{"compound": "TaSSe", "system": "ultrathin sheet, +2% biaxial strain in its plane", "method": "DFT (PBEsol)", "density of states within about 0.2 eV of the Fermi level [states/eV per atom]": 0.808, "energy relative to the unstrained cell [meV/atom]": 11.06, "mean in-plane stress, positive in tension [N/m]": 2.788}
{"compound": "CoNi₃Si₄", "space_group": "R3", "method": "DFT-LDA", "density of states within about 0.2 eV of the Fermi level [states/eV per atom]": 0.321}
{"compound": "Ti₂Ag", "space_group": "I4/mmm", "system": "at 4.5 GPa", "method": "DFT (r2SCAN)", "density of states within about 0.2 eV of the Fermi level [states/eV per atom]": 0.633, "mean Fermi velocity [10⁵ m/s]": 3.623}
{"compound": "Al4Se3Te3", "space_group": "P2/m", "system": "-1% biaxial strain in the (001) plane", "method": "PBE+D3(BJ)", "density of states within about 0.2 eV of the Fermi level [states/eV per atom]": 0.180, "energy relative to the unstrained cell [meV/atom]": 2.125, "mean in-plane stress, positive in tension [GPa]": -1.347}
{"compound": "InB₂AsSb₂", "space_group": "I4̄m2", "method": "DFT-LDA", "density of states within about 0.2 eV of the Fermi level [states/eV per atom]": 0.365}
{"compound": "TaMoN₂", "space_group": "P3̄m1", "method": "DFT (r2SCAN)", "density of states within about 0.2 eV of the Fermi level [states/eV per atom]": 0.382}
{"compound": "CSi5", "space_group": "P3m1", "method": "DFT (PBEsol)", "density of states within about 0.2 eV of the Fermi level [states/eV per atom]": 0.133, "shear modulus (Hill average) [GPa]": 56.92, "Young's modulus (Hill average) [GPa]": 144.0, "elastic constant C11 [GPa]": 157.4, "elastic constant C12 [GPa]": 53.57, "elastic constant C13 [GPa]": 65.48}
{"compound": "In3Ga2Sb5", "space_group": "R3m", "method": "DFT (PBEsol)", "remark": "doubtful", "density of states within about 0.2 eV of the Fermi level [states/eV per atom]": 0.032}
{"compound": "IrNiGe", "space_group": "P6₃/mmc", "method": "DFT (PBE)", "density of states within about 0.2 eV of the Fermi level [states/eV per atom]": 0.557}
{"compound": "Sr₂Pt₂Cd", "space_group": "Immm", "system": "+2.25% shear strain between [100] and [010]", "method": "DFT (PBE)", "density of states within about 0.2 eV of the Fermi level [states/eV per atom]": 0.441}
{"compound": "Pd₃Fe", "space_group": "Pm3̄m", "system": "on the lattice of Ni3Fe", "method": "DFT (PBEsol)", "density of states within about 0.2 eV of the Fermi level [states/eV per atom]": 0.984, "mean Fermi velocity [10⁵ m/s]": 3.073, "spin polarisation near the Fermi level [%]": -51.87, "shear modulus (Hill average) [GPa]": 203.2, "Young's modulus (Hill average) [GPa]": 554.5, "elastic constant C11 [GPa]": 827.3}
{"compound": "LaFeNi₄", "space_group": "P6̄m2", "method": "DFT (PBE)", "density of states within about 0.2 eV of the Fermi level [states/eV per atom]": 0.943, "spin polarisation near the Fermi level [%]": -58.08, "largest spin moment on one atom [μB]": 2.558, "observed": "LaFeNi4 (alloy, P6/mmm): ordered moment = 2.11 μB (for Fe, 20 K, neutron powder diffraction)"}
{"compound": "TaNbGe₂", "space_group": "R3̄m", "method": "WC", "density of states within about 0.2 eV of the Fermi level [states/eV per atom]": 0.681, "mean Fermi velocity [10⁵ m/s]": 4.495}
{"compound": "Ge2VSbTe5", "space_group": "P3m1", "method": "rev-vdW-DF2", "density of states within about 0.2 eV of the Fermi level [states/eV per atom]": 0.443, "spin polarisation near the Fermi level [%]": 90.21, "largest spin moment on one atom [μB]": 2.103}
{"compound": "Cu₂HfVO₄", "space_group": "P4/mmm", "method": "revPBE", "density of states within about 0.2 eV of the Fermi level [states/eV per atom]": 0.323, "spin polarisation near the Fermi level [%]": 29.55, "largest spin moment on one atom [μB]": 2.074}
{"compound": "Ga₃SbTe₆", "space_group": "R3m", "method": "DFT-LDA", "density of states within about 0.2 eV of the Fermi level [states/eV per atom]": 0.401}
{"compound": "MgCrSi", "space_group": "C2", "method": "DFT (PBE)", "density of states within about 0.2 eV of the Fermi level [states/eV per atom]": 0.558, "spin polarisation near the Fermi level [%]": -29.48, "largest spin moment on one atom [μB]": 0.725}
{"compound": "PtNi₃Si₄", "space_group": "R3", "system": "-4.5% biaxial strain in the (0001) plane", "method": "DFT (PBE)", "density of states within about 0.2 eV of the Fermi level [states/eV per atom]": 0.440, "energy relative to the unstrained cell [meV/atom]": 30.73, "mean in-plane stress, positive in tension [GPa]": -7.930}
{"compound": "PdNiSi₂", "space_group": "P2₁", "system": "+1% biaxial strain in the (010) plane", "method": "rSCAN", "density of states within about 0.2 eV of the Fermi level [states/eV per atom]": 0.315}
{"compound": "FeNiP₂Br₂", "space_group": "Pm", "system": "at 9 GPa", "method": "vdW-DF-C09", "density of states within about 0.2 eV of the Fermi level [states/eV per atom]": 0.530}
{"compound": "W₂VN₃", "space_group": "Immm", "method": "DFT (PBE)", "remark": "not the ground state", "density of states within about 0.2 eV of the Fermi level [states/eV per atom]": 0.664, "spin polarisation near the Fermi level [%]": 33.06, "largest spin moment on one atom [μB]": 1.379}
{"compound": "HfZrVO₆", "space_group": "P3m1", "method": "PW91", "density of states within about 0.2 eV of the Fermi level [states/eV per atom]": 0.344, "spin polarisation near the Fermi level [%]": 100, "largest spin moment on one atom [μB]": 1.057}
{"compound": "InGaNSb", "space_group": "P3m1", "system": "+3% biaxial strain in the (0001) plane", "method": "DFT (PBEsol)", "density of states within about 0.2 eV of the Fermi level [states/eV per atom]": 0.191, "mean in-plane stress, positive in tension [GPa]": 3.687}
{"compound": "CuHgO₂", "space_group": "P3m1", "method": "RPBE", "density of states within about 0.2 eV of the Fermi level [states/eV per atom]": 0.915, "mean Fermi velocity [10⁵ m/s]": 1.670}
{"compound": "AlMoN₂", "space_group": "P3̄m1", "method": "DFT (PBEsol)", "density of states within about 0.2 eV of the Fermi level [states/eV per atom]": 0.278, "mean Fermi velocity [10⁵ m/s]": 6.560}
{"compound": "GeHg₂SnO₅", "space_group": "P3m1", "system": "at 1.5 GPa", "method": "WC", "density of states within about 0.2 eV of the Fermi level [states/eV per atom]": 0.155}
{"compound": "HfPtSe₄", "space_group": "C2/m", "system": "+3.6% biaxial strain in the (100) plane", "method": "r2SCAN+rVV10", "density of states within about 0.2 eV of the Fermi level [states/eV per atom]": 0.104}
{"compound": "Ca2VGeO6", "space_group": "P4/mmm", "method": "DFT (PBEsol)", "density of states within about 0.2 eV of the Fermi level [states/eV per atom]": 0.190, "spin polarisation near the Fermi level [%]": 82.65, "largest spin moment on one atom [μB]": 0.747}
{"compound": "HfNb", "space_group": "Pm3̄m", "method": "PW91", "density of states within about 0.2 eV of the Fermi level [states/eV per atom]": 1.972, "mean Fermi velocity [10⁵ m/s]": 4.160}
{"compound": "bcc Mo", "system": "at 6 GPa", "method": "DFT (r2SCAN)", "density of states within about 0.2 eV of the Fermi level [states/eV per atom]": 0.570, "mean Fermi velocity [10⁵ m/s]": 8.413}
{"compound": "rock-salt BiSe", "method": "LAK", "density of states within about 0.2 eV of the Fermi level [states/eV per atom]": 0.842, "mean Fermi velocity [10⁵ m/s]": 9.262}
{"compound": "B2 NiAl", "space_group": "Pm3̄m", "method": "DFT (PBEsol)", "density of states within about 0.2 eV of the Fermi level [states/eV per atom]": 0.413, "mean Fermi velocity [10⁵ m/s]": 7.360}